As3 S1 Se2 (P-3m1), under an applied pressure of 20 GPa by PBEsol => cell volume per atom 16.3 Å3/atom
N5 Ti4 Zr1 (Immm), under an applied pressure of 6 GPa by PBEsol => cell volume per atom 9.6 Å3/atom
Pt1 S1 Se1 (P-6m2) by optB88-vdW => cell volume per atom 20.2 Å3/atom
Nb3 O8 V1 (Cmmm) by PBEsol => cell volume per atom 11.3 Å3/atom
NbP (I41md), +1.5% uniaxial strain along [001] by PBE => cell volume per atom 16.1 Å3/atom
B1 KF, under an applied pressure of 12 GPa by PBE => cell volume per atom 15.7 Å3/atom; vs measured: KF (Fm-3m) at ambient pressure: volume 19.11 Å³/atom (diffraction)
Ge3Si2 (R-3m) by PET-OMAD-S (machine-learned potential) => cell volume per atom 21.5 Å3/atom
zinc-blende GaP (F-43m) by PBEsol+D3(BJ) => cell volume per atom 19.9 Å3/atom; vs measured: volume 20.24 Å³/atom (diffraction)